DFT results

Mg2CdCl6 (space group C2/m, #12) / PET-OMAD-S+D3(BJ) (machine-learned potential) (remark: without LO-TO splitting) / highest zone-center phonon frequency: 352 cm-1
W2TiSnS8 (space group P-6m2, #187) / GFN1-xTB (tight binding) (remark: doubtful: it relaxed to a cell whose proportions differ from the given one's by over 8%; without LO-TO splitting) / highest zone-center phonon frequency: 424 cm-1
Pb5SnS4Se2 (space group C2/m, #12) / PET-OMAD-S (machine-learned potential) (remark: without LO-TO splitting) / highest zone-center phonon frequency: 203 cm-1
NbWO4 (space group Cmmm, #65) / PET-OMAD-S (machine-learned potential) (remark: without LO-TO splitting) / highest zone-center phonon frequency: 707 cm-1
MgZnSe2 (space group P63mc) / PBE (remark: without LO-TO splitting) / highest zone-center phonon frequency: 318 cm-1
YAu2Tl (space group Fm-3m, #225) / PBEsol (remark: without LO-TO splitting) / highest zone-center phonon frequency: 132 cm-1
Sc2GaN3 (space group P-3m1, #164), uniaxial [11-20] strain of -1.6% / PET-MAD-S 1.6 (machine-learned potential) (remark: without LO-TO splitting) / highest zone-center phonon frequency: 705 cm-1
TlSe-type thallium indium sulfide, [001]–[100] shear strain: +4.5% / PBEsol (remark: without LO-TO splitting) / highest zone-center phonon frequency: 331 cm-1
TiW (space group Cmmm, #65), (001) biaxial strain, ε = -2% / PBEsol (remark: without LO-TO splitting) / highest zone-center phonon frequency: 248 cm-1
2H-copper aluminum dioxide, uniaxial [0001] strain of -1.5% / CHGNet 0.3.0 (machine-learned potential) (remark: without LO-TO splitting) / highest zone-center phonon frequency: 686 cm-1; vs experimental value: unstrained CuAlO2 (delafossite, R-3m): highest zone-centre phonon = 767 cm⁻¹ (powder, Raman spectroscopy)
lutetium orthotantalate (space group P-4m2, #115) / PBEsol (remark: without LO-TO splitting) / highest zone-center phonon frequency: 675 cm-1
ScBi2FeO6 (space group C2/m, #12) / PET-OMat-S (machine-learned potential) (remark: without LO-TO splitting) / highest zone-center phonon frequency: 686 cm-1